Simulation summary

Nb2MgCu4Te8 (space group I-4m2) / r²SCAN / average volume per atom: 30.4 Å^3/atom
Nd2WO6 (neodymium oxytungstate) (space group P212121) / r2SCAN+U / average volume per atom: 14.8 Å^3/atom; vs expt.: Nd2WO6 (C2/c): volume = 13.86 Å³/atom (diffraction)
Cu2ZnTiTe4 (space group P-42m) / HSE06+D3 / average volume per atom: 25.5 Å^3/atom
WSi12As6 (space group R-3) / r²SCAN / average volume per atom: 21.8 Å^3/atom
InNi4Tl3O14 (space group R-3m) / r2SCAN+U / average volume per atom: 10.5 Å^3/atom
LiTiO2 (space group Pmmn) / r²SCAN / average volume per atom: 9.0 Å^3/atom
Fe5MnV2 (space group P4/mmm) / r²SCAN / average volume per atom: 12.2 Å^3/atom
Re3CoIr (space group Cmcm) / r²SCAN / average volume per atom: 13.7 Å^3/atom
InBaBrF (space group Cmcm) / r²SCAN / average volume per atom: 28.5 Å^3/atom
Mo3W4Te6S8 (space group P-3) / r2SCAN+rVV10 / average volume per atom: 22.0 Å^3/atom
NiCoZrScAs2 (space group R3m) / r²SCAN / average volume per atom: 16.2 Å^3/atom
AcN (actinium mononitride) (space group R3m) / optB86b-vdW / average volume per atom: 21.0 Å^3/atom
KTlTe (space group Pnma) / r2SCAN+rVV10 / average volume per atom: 36.1 Å^3/atom
ThNi2Si2 (space group I4/mmm) / PBEsol / average volume per atom: 15.5 Å^3/atom; vs expt.: volume = 15.87 Å³/atom (diffraction)
BiInAcSb (space group P21/m) / r²SCAN / average volume per atom: 33.0 Å^3/atom
3R-silver aluminium oxide / HSE06 / average volume per atom: 11.0 Å^3/atom; vs expt.: AgAlO2 (P63/mmc): volume = 11.09 Å³/atom (diffraction)
NaPt2Cd3 (space group P6/mmm) / r²SCAN / average volume per atom: 21.5 Å^3/atom
V3TaO7 (space group P1) / r2SCAN+U / average volume per atom: 10.8 Å^3/atom
Al4Pd (space group Ccce) / r²SCAN / average volume per atom: 17.3 Å^3/atom
HfY2O2N2 (space group Pbam) / r²SCAN / average volume per atom: 13.2 Å^3/atom
orthorhombic ε-gallia / r²SCAN / average volume per atom: 10.2 Å^3/atom; vs expt.: Ga2O3 (C2/m): volume = 10.44 Å³/atom (273 K, diffraction)
NiVO3 (space group P-1) / r2SCAN+U / average volume per atom: 9.8 Å^3/atom
CsTeO3 (space group I4mm) / r²SCAN / average volume per atom: 18.8 Å^3/atom
CaPr2Ni2 (space group R-3m) / r²SCAN / average volume per atom: 29.0 Å^3/atom